| formula | symmetry | case | measured | theory | mean atomic volume [Å3/atom] |
|---|---|---|---|---|---|
| cubic FeNbF6 | Fm-3m | AFM stacking of FM (111) layers | FeNbF6 (R-3): volume = 14.92 Å³/atom (diffraction) | DFT-PBEsol | 16 |